Simulation summary

monoclinic ordered GeS₀.₂₅Se₀.₇₅ (Pm), +3.6% axial strain in the [100] direction / GW (G0W0 from PBEsol) / theoretical band gap 1.4 eV [expt.: GeS0.25Se0.75 (alloy, Pnma): band gap = 1.27 eV (nanostructure, diffuse reflectance)]